First-principles data

DFT-PBE run on CoMnP (space group Pnma, orthorhombic) finished: unit cell dimension a = 5.895 angstrom, lattice constant b = 3.458 angstrom, unit cell dimension c = 6.687 angstrom, crystallographic density Dx = 7.058 g/cm3, mean nearest-neighbour distance = 2.263 angstrom, closest atom–atom distance = 2.188 angstrom; vs lab value: a = 5.937, b = 3.5, c = 6.716 Å (diffraction, on the paper's own axes)
DFT-PBEsol run on MgCuSn (space group F-43m) finished: unit cell dimension a = 6.153 angstrom, crystallographic density Dx = 5.891 g/cm3, mean nearest-neighbour distance = 2.664 angstrom, closest atom–atom distance = 2.664 angstrom; vs lab value: a = 6.262 Å (MgAgAs type)